Simulation summary

Formula	Symmetry	observed	Method	Formation energy from the elements [eV/atom]
Ag2MoCl6	P-1	-	r2SCAN+U+rVV10	-0.87
hexagonal Ga₁₅Zn	P-6m2	-	r2SCAN meta-GGA	0.16
monoclinic Au₈Pt₂Mg	C2/m	-	r2SCAN meta-GGA	-0.14
Ba3GdLuS6	R-3c	-	r2SCAN+rVV10	-2.48
hexagonal SnSc₄C₂Se	P-6m2	-	r2SCAN meta-GGA	-1.08
orthorhombic PuLa₂O₆	Immm	-	r2SCAN+U	-3.32
C14 Laves phase Tc₂Sc	P6₃/mmc	-	r2SCAN meta-GGA	-0.33
B33 PtHf	-	formation enthalpy = -226 kJ/mol, or -1.171 eV/atom (experimental value quoted from Gachon et al.)	r2SCAN meta-GGA	-1.22
tetragonal Co₄YCaP₄	P4/mmm	-	r2SCAN meta-GGA	-0.94
AcPd3Au2	P6/mmm	-	r2SCAN meta-GGA	-0.69
monoclinic BiHgSb	P2₁/m	-	r2SCAN+rVV10	0.10
ReClF3	P-1	-	r2SCAN+rVV10	-1.93
trigonal PuMgTlCl₆	P-31c	-	r2SCAN+U	-2.06
orthorhombic Ag₃La₂	Fdd2	-	r2SCAN meta-GGA	-0.21
CsRb2BiCl6	P21/c	-	r2SCAN+rVV10	-1.91
monoclinic CrP₂O₆	C2/c	-	r2SCAN+U	-2.31
orthorhombic Au₂RuY₅	Pbam	-	r2SCAN meta-GGA	-0.62
monoclinic Cu₄Pd₃Sc₂	C2/m	-	r2SCAN meta-GGA	-0.46
cubic Zr₇MgH₁₆	Fm-3m	-	r2SCAN meta-GGA	-0.58
monoclinic Ca₃SiN₃F	C2/c	-	r2SCAN meta-GGA	-1.91
CaCo4Ge6	I-42m	-	r2SCAN meta-GGA	-0.23
monoclinic Ga₂Zn₈Ir	C2/m	-	r2SCAN meta-GGA	-0.09
orthorhombic Pd₄La₃As₄	Immm	-	r2SCAN meta-GGA	-1.19
orthorhombic Pb₃Li₁₄Rb₂O₁₄	Immm	-	r2SCAN meta-GGA	-1.76